Q: What does HSE give for L10 PdMn (P4/mmm)?
A: The magnetic moment per atom is 0.00 μ_B/atom.

Task: estimate the GGA-PBEsol result for AlAu6Mo (P4/mmm) (remark: not the ground state).
Answer: bulk modulus B 166 GPa

Task: estimate the HISS result for CuPd2Pt3 (P-3m1).
Answer: volume 14.5 Å3/atom

Q: What does WC give for AlCu7 (P-6m2) (fixed Zn7Al cell)?
A: The calculated VBM–CBM gap is 0.00 eV.

Task: estimate the SevenNet-0 (machine-learned potential) result for Pd2SrSiSb (I4mm).
Answer: bulk modulus B 82 GPa

Task: estimate the optB88-vdW result for 3C-AlN (-1% (001) biaxial strain).
Answer: E_strain 1.825 meV/atom and average in-plane stress (tensile positive) -2.817 GPa

Q: What does PET-OMAD-S+D3(BJ) (machine-learned potential) give for CdHg2In3Sb3S3 (Cm)?
A: The volume is 29.0 Å3/atom.

Task: estimate the PET-OMat-S+D3(BJ) (machine-learned potential) result for Be3HgZn2Te6 (P3m1) (remark: without LO-TO splitting).
Answer: highest phonon wavenumber at q = 0 (without LO–TO splitting) 490 1/cm

Q: What does N12 give for TiHfZnMgN4 (P2/m)?
A: The volume is 10.2 Å3/atom.

Task: estimate the r2SCAN+SOC result for La4N3 (I4/mmm).
Answer: mean density of states in a window of roughly ±0.2 eV centred on EF 0.382 states/eV per atom

Task: estimate the GGA-PBEsol result for AgRbBi2S4 (C2).
Answer: lowest zone-centre optic mode frequency (negative when imaginary) -47.11 1/cm

Task: estimate the HSE result for Ga4P3As (P3m1).
Answer: calculated Eg^dir 1.826 eV

Q: What does SevenNet-0+D3(BJ) (machine-learned potential) give for CaBaSe2O6 (R-3)?
A: The bulk modulus B is 52 GPa.

Q: What does HSE give for PtMn3 (P63/mmc) (fixed Mn3Pb cell)?
A: The calculated VBM–CBM gap is 0.00 eV.
In the lab, unstrained PtMn3 (cubic L1_2, Pm-3m) shows a band gap of 0 eV (metallic, no gap).

Q: What does GGA-PBEsol give for Li2KF3 (Immm)?
A: The electron band mass is 0.64 m_0.

Task: estimate the WC result for Zn2HgMgO4 (P3m1) (remark: doubtful: it includes the strain energy of another functional's geometry).
Answer: ΔEf -1.41 eV per atom